1. L12 GaPt3: r2SCAN net magnetic moment μ 0.00 μ_B/atom
2. As2Se7Si2 (space group Imm2): HSEsol E_f -0.28 eV atom⁻¹
3. A-type La2O3: r2SCAN mean atomic volume 16.4 Å3/atom; vs experiment: La2O3 (Ia-3): volume = 18.62 Å³/atom (diffraction)
4. Co4NbPt3 (space group P-4m2): r2SCAN max. atomic moment 2.13 μ_B, μ_0M_s 0.73 T, abs(P(E_F)) 65 %, energy advantage of parallel spin alignment over the best alternative arrangement 22.7 meV per magnetic atom